* HgZnS2 (No. 160), +3% biaxial strain parallel to (0001), zero out-of-plane strain: Stillinger-Weber (force field) energy relative to the unstrained cell 23.69 meV/atom, mean in-plane stress, positive in tension 5.346 GPa
* TiSiO4 (titanium orthosilicate) (No. 3): B3LYP calculated band gap 6.0 eV
* BaPdO2 (No. 123): r²SCAN energy of formation -1.8 eV/atom
* MoAs (molybdenum monoarsenide) (No. 109): MACE-MPA-0 (machine-learned potential) volume 16 Å³/atom
* TaRuRhCo (No. 47): DFT-LDA (remark: doubtful: it includes the strain energy of another functional's geometry) energy of formation -0.3 eV/atom
* beta-tridymite SiO2 (P63/mmc), +0.8% uniaxial strain along [0001]: PET-OMAD-S (machine-learned potential) volume 17 Å³/atom; vs lab value: unstrained SiO2 (P63/mmc): volume = 15.23 Å³/atom (diffraction)
* CrGeTe3, sheet, on the lattice of CrSiTe3: RPBE electron affinity 4.5 eV
* δ-titanium mononitride, -1.5% uniaxial deformation along [001]: DFT-LDA calculated band gap 0.0 eV; vs lab value: unstrained TiN (rock-salt (B1), Fm-3m): band gap = 0 eV (a metal, no gap)
* CaTaO3 (Pm-3m): DFT-LDA calculated band gap 0.0 eV
* CuPt-ordered InGaAs2 (R3m), -0.5% biaxial strain in the (0001) plane: PET-OMAD-S (machine-learned potential) energy relative to the unstrained cell 0.520 meV/atom, mean in-plane stress, positive in tension -0.631 GPa
* IrCo2Ni (P4/mmm): r²SCAN (remark: doubtful) lowest optical phonon at the zone centre (negative if imaginary) 115.6 cm⁻¹
* Y3GaO6 (No. 146): SevenNet-0 (machine-learned potential) lowest optical phonon at the zone centre (negative if imaginary) 141.4 cm⁻¹